First-principles data

Within r2SCAN+D4, ZnSiN2 (space group R3m) (at 6 GPa) is found to have a volume per atom of 10.1 A^3/atom. Within DFT-r2SCAN, orthorhombic O2Sn (space group Pbca) is found to have a volume per atom of 10.9 A^3/atom. Measurements on O2Sn (P42/mnm) find a volume of 11.97 Å³/atom (diffraction). orthorhombic Cd3PbSe2Te2 (space group Amm2) was studied in DFT-PBEsol, where its volume per atom equals 31.5 A^3/atom. tetragonal Cu3PY (space group I4mm) was studied in mBEEF, where its volume per atom equals 15.2 A^3/atom. CuZnGe (space group F-43m) was studied in DFT-r2SCAN, where its volume per atom equals 15.5 A^3/atom. tetragonal AsBaPt2 (space group I-42d) (at 0.5 gigapascals) was studied in DFT-r2SCAN, where its volume per atom equals 27.5 A^3/atom. Within BKS (force field), SiO2 (space group C2221) (at 6 GPa) is found to have a volume per atom of 12.5 A^3/atom. As measured, SiO2 (C2221) at ambient pressure has a volume of 15.08 Å³/atom (diffraction). hexagonal AuO2Y (space group P6_3/mmc) was studied in DFT-PBEsol, where its volume per atom equals 16.2 A^3/atom. Within SCAN+rVV10, trigonal Ag2BaGa2Sr (space group P-3m1) is found to have a volume per atom of 26.8 A^3/atom. trigonal Hf2Se4Te2V (space group P3m1) was studied in r2SCAN+D3(BJ), where its volume per atom equals 25.6 A^3/atom. orthorhombic CuGe3La3 (space group Imm2) ((001) biaxial strain, ε = -3%) was studied in MACE-MPA-0 (machine-learned potential), where its volume per atom equals 24.1 A^3/atom. monoclinic Hg2Rb2SeTe (space group C2/m) was studied in r2SCAN+SOC, where its volume per atom equals 43.5 A^3/atom.